HSE06@PBE run on ordered Cd0.5Zn0.5Se [P3m1] finished: calculated Eg^dir = 1.603 eV; vs experiment: Cd0.5Zn0.5Se (alloy, F-43m): band gap = 2.1 eV (experimental value quoted from Adachi's 2009 compilation)
PBE+D2 run on AlN [Fm-3m], +1.6% biaxial strain in the (111) plane finished: ΔE vs. the undeformed cell = 8.847 meV/atom, avg. in-plane stress (+ = tension) = 10.48 GPa
LDA+U run on Cd2 Mg1 O3 [P3m1] (remark: doubtful: the gap is so narrow that the bands may be inverted) finished: hole effective mass (harmonic mean over directions) = 0.263 m_0
DFT (LDA) run on ordered Hf0.25Ti0.75Si [Pm] finished: D(E) averaged from about 0.2 eV below to about 0.2 eV above EF = 0.304 states/eV per atom
DFT (PBE) run on Ga1 Li2 O4 V1 [P2/m] finished: ⟨d⟩ from the Ga site to its 6 NNs = 2.027 Å
DFT (r2SCAN) run on La1 V1 Zn2 [P4/mmm], in the LaMnZn2 lattice finished: calculated VBM–CBM gap = 0.00 eV
DFT (PBEsol) run on pyrochlore Ir2Pb2O7, (111)-plane biaxial strain: +2% finished: a = 10.37 Å, ρ = 10.87 g/cm3, mean nearest-neighbour distance = 2.061 Å, distance from lead to the closest atom in its first coordination shell = 2.230 Å, longest Pb bond length in the first coordination shell = 2.249 Å, ε⊥ (normal to the (111) plane) = -1.147 %
PET-OMat-S (machine-learned potential) run on Hg2 S3 Te1 Zn2 [P3m1] finished: modulus of rigidity (Hill average) = 15.62 GPa, Hill Young's modulus EH = 42.33 GPa, elastic tensor component C11 = 62.58 GPa, elastic tensor component C12 = 34.54 GPa, elastic tensor component C13 = 39.75 GPa, elastic tensor component C33 = 97.19 GPa
DFT (PBEsol) run on Ga1 Lu1 O3 [P6_3/mmc], (0001)-plane biaxial strain: +0.5% (remark: without LO-TO splitting) finished: highest-frequency Γ mode without LO–TO splitting = 705 cm^-1
DFT (r2SCAN) run on N1 Nb1 O5 [P4/nmm] finished: average electron effective mass = 0.73 m_0
LAK run on Hf1 N2 Nb1 [P-6m2] (remark: doubtful: it includes the strain energy of another functional's geometry) finished: ΔEf = -1.36 eV per atom
DFT (LDA) run on Nb1 Re1 S3 Te1 [P3m1] finished: D(E) averaged from about 0.2 eV below to about 0.2 eV above EF = 0.581 states/eV per atom
revPBE run on Fe1 Ru2 V1 [Fm-3m] finished: D(E) averaged from about 0.2 eV below to about 0.2 eV above EF = 0.798 states/eV per atom, mean magnitude of the group velocity on the Fermi surface = 3.110 10⁵ m/s, spin polarisation in the vicinity of the Fermi level = -5.78 %, maximum atom-resolved spin moment = 3.046 μB
DFT (LDA) run on ordered Sn0.25Ge0.75 [P-4m2] (remark: without LO-TO splitting) finished: highest-frequency Γ mode without LO–TO splitting = 263 cm^-1
BLYP run on Ge1 Nb1 Si1 V1 [Pmm2], pressure: 10 GPa finished: D(E) averaged from about 0.2 eV below to about 0.2 eV above EF = 0.461 states/eV per atom
PET-OMat-S (machine-learned potential) run on InN (indium nitride) [F-43m], (001)-plane biaxial strain: -1% finished: lowest zone-center optical phonon frequency (negative if imaginary) = 436.6 cm^-1
DFT (PBEsol) run on Ag1 Ga1 S1 Se1, free-standing 2D crystal finished: mean nearest-neighbour distance = 2.415 Å, separation of the outermost nuclei along the surface normal = 4.020 Å, a = 3.940 Å, ⟨d⟩ from the Ag site to its 4 NNs = 2.361 Å
DFT (PBEsol) run on Al1 Ni2 [P-3m1] finished: D(E) averaged from about 0.2 eV below to about 0.2 eV above EF = 0.568 states/eV per atom
DFT (PBE) run on Ge2 In2 O5 [P-3m1] finished: calculated VBM–CBM gap = 0.28 eV
DFT (PBE) run on Ge1 Si1 Zr1 [C2/c], -2.4% [001] uniaxial strain finished: D(E) averaged from about 0.2 eV below to about 0.2 eV above EF = 0.313 states/eV per atom
GW (G0W0@PBE) run on zincblende zinc sulfide, -1.6% [001] uniaxial strain finished: calculated VBM–CBM gap = 3.10 eV; vs experiment: unstrained ZnS (zincblende, F-43m): band gap = 3.8 eV (direct)
PBE+D3(BJ) run on InOCl (indium oxychloride), free-standing 2D crystal, biaxial in-plane strain ε = +1.2% finished: CBM depth below vacuum = 5.26 eV
GFN1-xTB (tight binding) run on body-centered cubic tin finished: mean atomic volume = 19.7 Å^3/atom; vs experiment: Sn (I41/amd): volume = 27.05 Å³/atom (diffraction)
DFT (r2SCAN) run on Ru3Cu4Al3 [Pm], at 5 GPa finished: D(E) averaged from about 0.2 eV below to about 0.2 eV above EF = 0.494 states/eV per atom